Al6 S1 Se5 (space group No. 8) / PET-OMat-S+D3(BJ) (machine-learned potential) / volume 24.0 Å³/atom
Ga1 O4 V1 (space group No. 65) / PBE / volume 10.2 Å³/atom
α-Zn₃P₂ / PET-OMat-S (machine-learned potential) / volume 18.8 Å³/atom; vs experiment: volume 18.59 Å³/atom (diffraction)
As1 In3 Sb2 (space group No. 44), at 1 GPa / PET-OMat-S (machine-learned potential) / volume 33.3 Å³/atom
C1 Ge3 (space group No. 156), at 4 GPa / PBE / volume 17.1 Å³/atom
Fe8Co5Ni3 (space group P2/m), +0.8% biaxial strain in the (001) plane / EAM (force field) (remark: doubtful: it relaxed to a cell whose proportions differ from the given one's by over 8%) / volume 11.5 Å³/atom
Li2 Mg1 Mn1 Pd4 (space group No. 166), -3.6% biaxial strain in the (0001) plane / SCAN / volume 13.4 Å³/atom
Ru2FeSn (space group Fm-3m), +2.4% biaxial strain in the (001) plane / PBEsol / volume 14.9 Å³/atom; vs experiment: unstrained Ru2FeSn (Fm-3m): volume 14.91 Å³/atom (diffraction)